PdS3Si in C2/m; DFT-LDA (remark: doubtful: it includes the strain energy of another functional's geometry); formation energy per atom -0.6 eV/atom
AlNb2Ru3 in P4/mmm; hybrid DFT (HSE06); formation energy per atom -0.6 eV/atom
Cd2S2Se3Zn3 in R3m; hybrid DFT (HSE06) (remark: without LO-TO splitting); highest-frequency Γ mode without LO–TO splitting 323 1/cm
Heusler Co2FeGa, +0.75% uniaxial strain along [111]; DFT (r2SCAN); electronic density of states near the Fermi level (within about 0.2 eV) 0.410 states/eV per atom; average Fermi velocity 4.807 10⁵ m/s; near-EF spin polarization -10.19 %; largest atomic spin magnetic moment 2.965 μ_B; strain-induced change in total energy 0.720 meV atom⁻¹; uniaxial stress σ (positive in tension) 2.558 GPa
chalcopyrite AgAlSe2 in I-42d, at 0.5 GPa; DFT (r2SCAN); a-axis length 5.989 Å; lattice constant c 10.89 Å; theoretical density 4.979 g/cm3; average nearest-neighbour interatomic distance 2.458 Å; minimum first-shell distance around Se 2.392 Å; maximum first-shell Se–neighbour separation r_max 2.655 Å; vs experiment: AgAlSe2 (I-42d) at ambient pressure: a = 5.968 Å; AgAlSe2 (chalcopyrite, I-42d) at ambient pressure: density = 5.07 g/cm³ (X-ray)
ordered In0.25Al0.75N in P3m1; DFT (r2SCAN); lowest optical phonon frequency at Γ (imaginary shown as negative) 98.72 1/cm; κl,avg (300 K) 97.35 W/m-K; basal-plane (⊥ c) lattice thermal conductivity at T = 300 K 124.0 W/m-K; lattice thermal conductivity parallel to c (300 K) 43.99 W/m-K; isotropic average of the lattice thermal conductivity tensor at 300 K in the absence of isotopic disorder 97.94 W/m-K
Hf2OZr2 in P4/mmm; DFT (PBEsol); lowest optical phonon frequency at Γ (imaginary shown as negative) 108.6 1/cm; ρab (phonon-limited, 300 K) 18.45 μΩ·cm; e-ph resistivity at 300 K (I ∥ c) 18.16 μΩ·cm; λep 0.391; conduction-electron mean free path at 300 K 6.210 nm
9R-SZn; GW (G0W0@r2SCAN); theoretical Eg (direct) 3.639 eV; vs experiment: SZn (β, F-43m): band gap = 3.66 eV
Se2Sn in Fd-3m; HSE06+BSE; median of the energy distribution of optical transitions 4.406 eV
LaPtZn in P-6m2; WC; average volume per atom 22 Å³ per atom
TiZr2Zn3 in P4/mmm; DFT-LDA; electronic density of states near the Fermi level (within about 0.4 eV) 0.663 states/eV per atom
K3NbO9Ta2 in P-3m1; r2SCAN+D3(BJ)-ATM; me* 0.43 m_e
ordered CaSe0.5Te0.5 in P-6m2; DFT (PBEsol); average volume per atom 35 Å³ per atom
Al4AsGa3P6 in R3m; r2SCAN+rVV10; average volume per atom 21 Å³ per atom
ordered Sn3.5Ge1.5Pb in P3m1; hybrid DFT (HSE06); electronic density of states near the Fermi level (within about 0.4 eV) 0.083 states/eV per atom
Ce2O2Te in P-3m1; HISS; average volume per atom 22 Å³ per atom; vs experiment: Ce2O2Te (I4/mmm): volume = 21.38 Å³/atom (diffraction)
AlO4V in Fd-3m; MACE-MPA-0 (machine-learned potential); average volume per atom 11 Å³ per atom
In4NiPd2 in R-3m; MACE-MPA-0 (machine-learned potential); formation energy per atom -0.3 eV/atom
HfN4Ti2Zr in P3m1, on the lattice of HfTi2MoN4; hybrid DFT (HSE06); theoretical E_gap 0.0 eV
BiNbO4 in C2/c, -2% biaxial strain in the (001) plane; DFT (PBEsol); lowest optical phonon frequency at Γ (imaginary shown as negative) 84.48 1/cm
HgZn2TeSe2 in Imm2; Stillinger-Weber (force field); highest Γ-point phonon frequency of the simulation cell 316.6 1/cm
CrNi5 in F-43m; DFT (r2SCAN) (remark: not the ground state); lowest optical phonon frequency at Γ (imaginary shown as negative) -29.80 1/cm
AlCo6P4 in P-6m2; PET-OMat-S (machine-learned potential) (remark: without LO-TO splitting); highest-frequency Γ mode without LO–TO splitting 470 1/cm
LaNi4Zn2 in I4/mmm; DFT (r2SCAN); a-axis length 6.253 Å; lattice constant c 5.065 Å; theoretical density 8.460 g/cm3; average nearest-neighbour interatomic distance 2.485 Å